DFT results

Q: What does TM give for cubic barium zirconate?
A: The theoretical energy band gap is 3.26 eV.
Experimentally, it has a band gap of 4.93 eV (powder, diffuse reflectance).

Task: estimate the DFT (r2SCAN) result for Au5 Ca1 Si2 (space group Immm) (uniaxial strain ε = +1% along [010]).
Answer: theoretical energy band gap 0.00 eV

Q: What does DFT-PBEsol give for a nanosheet of Se8 Sn3 Ti1 (+1.5% in-plane uniaxial strain perpendicular to the shortest lattice vector)?
A: The theoretical energy band gap is 0.00 eV.

Q: What does DD-r2SCANH give for C1 Cl1 N1 (space group Pmmn) (pressurized to 1.5 GPa)?
A: The theoretical energy band gap is 9.18 eV.

Task: estimate the DFT (r2SCAN) result for Co6 Ge3 Si1 (space group Cm).
Answer: theoretical energy band gap 0.00 eV

Q: What does DFT (LDA) give for Co3 Fe2 Pt1 (space group P3m1)?
A: The theoretical energy band gap is 0.00 eV.

Q: What does DFT-PBEsol give for Ag1 In1 Mg2 Sc4 (space group R-3m)?
A: The theoretical energy band gap is 0.00 eV.

Q: What does hybrid DFT (HSE06) give for Al1 Na1 Se2 (space group I-42d) (ε = +1.6% along [110], all other strain components zero)?
A: The theoretical energy band gap is 3.62 eV.